Crystal, Symmetry, Case, Method, Remark, Result, measured
Mg4RbSb3, #123, at 2 gigapascals, BLYP, -, atomic volume 31 Å³/atom, -
CsI6LaRb2, #146, -, DD-RSH-CAM, -, theoretical min. direct gap 6.412 eV, -
Cu2Se3SnTeZn, #8, biaxially strained by +2.4% in the (001) plane, HSE, doubtful, theoretical VBM–CBM gap 0.5 eV, -
AlGa3Sb4, #38, uniaxial strain ε = -1.2% along [001], r²SCAN, -, lowest q = 0 optical phonon frequency ν_opt (minus sign if imaginary) 45.43 cm⁻¹, -
GeS3Sb, #160, -, PET-OMAD-S (machine-learned potential), doubtful: it includes the strain energy of another functional's geometry, formation energy from the elements -0.2 eV atom⁻¹, -
NNiZr3, #63, -, GGA-PBEsol, -, polycrystalline transverse sound velocity 3.392 km/s; Debye temperature (elastic) 449.7 K, -
CTiV, #31, -, BEEF-vdW, -, formation energy from the elements -0.6 eV atom⁻¹, -
AsCa2ClI2Mg, #6, -, DD-r2SCANH+SOC, -, theoretical min. direct gap 2.825 eV, -
Pt2S2Te4Zr, #156, biaxially strained by +0.75% in the (0001) plane, r2SCAN+rVV10, without LO-TO splitting, highest phonon wavenumber at q = 0 (without LO–TO splitting) 295 cm⁻¹, -
AuCa2N, #160, -, GGA-PBEsol, without LO-TO splitting, highest phonon wavenumber at q = 0 (without LO–TO splitting) 404 cm⁻¹, -
LaMgNi2P2, #164, -, PBEsol+DMFT, -, largest persistent d-electron local moment in the paramagnet 0.063 μ_B; largest instantaneous d-shell magnetic moment 0.950 μ_B; mass enhancement factor 1.219, -
La3N2S, #164, -, MACE-MPA-0 (machine-learned potential), -, lowest q = 0 optical phonon frequency ν_opt (minus sign if imaginary) 69.66 cm⁻¹, -
GeSi2, #156, -, HISS, -, theoretical VBM–CBM gap 1.2 eV, -
Mg2Sn3, #166, -, r²SCAN, -, atomic volume 25 Å³/atom, -
AgAlSTe, Cc, -, r²SCAN, -, mean high-frequency relative permittivity 6.505; directionally averaged long-wavelength refractive index 2.550, -
hexagonal La2O3, P-3m1, -, vdW-DF-cx, -, atomic volume 16 Å³/atom, La2O3 (Ia-3): volume 18.62 Å³/atom (diffraction)
CdMg2Se4Zn, #121, -, GGA-PBEsol, -, formation energy from the elements -0.9 eV atom⁻¹, -
LiMgSb, #186, -, GGA-PBEsol, -, Debye temperature (elastic) 250.3 K, -
AlBa2BiO6, #225, -, HSE, -, atomic volume 13 Å³/atom, -
N3W2Zr, #155, keeping the TiW2N3 lattice, optB88-vdW, -, N(E) within ~0.4 eV of E_F 0.322 states/eV per atom, -
Au2NbV, #123, biaxially strained by +1.5% in the (110) plane, r²SCAN, without LO-TO splitting, highest phonon wavenumber at q = 0 (without LO–TO splitting) 195 cm⁻¹, -
rhombohedral As2Te3, -, "under biaxial strain of +1.6% in the (0001) plane, other dimensions fixed", rVV10, -, E(ε) − E(0) 4.884 meV/atom; average in-plane stress (σ_xx + σ_yy)/2 (tensile > 0) 1.599 GPa, -
CrB-type BV, -, biaxially strained by +2.4% in the (100) plane, r²SCAN, -, atomic volume 9 Å³/atom, unstrained BV (Cmcm): volume 9.43 Å³/atom (diffraction)
CaClInO2, #12, -, PBEsol+D3(BJ), doubtful: it includes the strain energy of another functional's geometry, formation energy from the elements -2.2 eV atom⁻¹, -
LaPdGaAl2, Imm2, -, r²SCAN, -, atomic volume 20 Å³/atom, -
AlHf4In, #187, -, WC, -, theoretical VBM–CBM gap 0.0 eV, -
LaIrZn, P-6m2, "+2.4% uniaxial strain along [1-100], other dimensions held", rev-vdW-DF2, -, N(E) within ~0.2 eV of E_F 0.511 states/eV per atom; mean Fermi speed 4.183 10⁵ m/s; E(ε) − E(0) 5.353 meV/atom; σ_uniaxial (tensile > 0) 2.972 GPa, -
post-perovskite CaO3Pt, -, -, HSE, -, formation energy from the elements -1.6 eV atom⁻¹, -
ReS5TeW2, #8, -, rVV10, -, formation energy from the elements -0.6 eV atom⁻¹, -
AlB5N6, #146, -, GGA-PBEsol, -, single-crystal elastic constant C33 718.6 GPa; single-crystal elastic constant C44 247.1 GPa; Voigt-Reuss-Hill Poisson ratio ν_VRH 0.184; empirically estimated Vickers hardness 40.56 GPa; polycrystalline longitudinal sound velocity 14.13 km/s; polycrystalline transverse sound velocity 8.797 km/s, -
Al4InP5, #160, biaxially strained by -0.5% in the (0001) plane, BLYP+D3(BJ), -, atomic volume 21 Å³/atom, -
TaHfSi2P2, P4mm, on the lattice of TaNbSi2P2, r²SCAN, -, (ρλ)_c 53.93 10⁻¹⁶ Ω m², -